When Co3Al2Si3O12 (space group #230) is calculated with LAK (remark: in its own antiferromagnetic order), the net magnetic moment is 0.00 μB/atom.
We ran revPBE+D3 on Y3Fe5O12 (space group Ia-3d) and found that its bulk modulus is 148 GPa. As measured, it has a bulk modulus of 163.97 GPa (garnet, cubic, 293 K, adiabatic, from single-crystal elastic constants, ultrasonic pulse).
When α-silver gallate is calculated with r2SCAN0, the isotropic shear modulus is 48.1 GPa, the isotropic Young's modulus is 132 GPa, the isotropic Poisson's ratio is 0.372, the elastic constant C11 is 279 GPa, the elastic constant C12 is 101 GPa and the elastic constant C13 is 83.4 GPa.
We ran GGA-PBE on L12 YPd3 (space group #221) and found that its volume is 17.6 Å³/atom. In experiments on it, the volume is 16.89 Å³/atom (diffraction).